Sb1 Te2 Tl1 [No. 12] / r²SCAN+rVV10 / mean atomic volume 33.2 Å^3/atom [measured: Sb1 Te2 Tl1 (R-3m): volume = 32.93 Å³/atom (diffraction)]
Ca2Pd3Sb4 [I4/mmm] / DFT-r2SCAN / mean atomic volume 23.5 Å^3/atom
Fe7Ge [Fm-3m] / DFT-r2SCAN / mean atomic volume 12.2 Å^3/atom
Au1 Cl2 K3 [No. 139] / r²SCAN+rVV10 / mean atomic volume 32.0 Å^3/atom
Sc3Co2NiC3 [Ama2] / DFT-r2SCAN / mean atomic volume 13.0 Å^3/atom
Cs1 Lu1 O2 [No. 194] / DFT-HSE06 / mean atomic volume 17.7 Å^3/atom
F3 Na1 Pb1 [No. 173] / HSE06+D3 / mean atomic volume 16.3 Å^3/atom
Cl3 Cr1 Cs1 [No. 140] / r²SCAN+U / mean atomic volume 26.9 Å^3/atom [measured: Cl3 Cr1 Cs1 (P63mc): volume = 28.38 Å³/atom (diffraction)]
Al3 Sn3 Yb2 [No. 65] / DFT-r2SCAN / mean atomic volume 21.9 Å^3/atom
O4 Rb2 W1 [No. 12] / DFT-r2SCAN / mean atomic volume 20.4 Å^3/atom [measured: volume = 20.38 Å³/atom (diffraction)]
Pb1 Th1 [No. 198] / DFT-PBE / mean atomic volume 31.6 Å^3/atom [measured: Pb1 Th1 (I41/amd): volume = 29.15 Å³/atom (diffraction)]
Mg1 Mn1 Ni6 [No. 225] / DFT-r2SCAN / mean atomic volume 11.4 Å^3/atom
In1 Rb2 S4 Tl1 [No. 21] / r²SCAN+rVV10 / mean atomic volume 27.5 Å^3/atom
Lu6Os7Ge5 [P-62m] / DFT-r2SCAN / mean atomic volume 17.6 Å^3/atom
B1 Ca2 Os2 Si2 [No. 139] / DFT-r2SCAN / mean atomic volume 18.0 Å^3/atom
Ba2O [Ibam] / DFT-PBE / mean atomic volume 49.4 Å^3/atom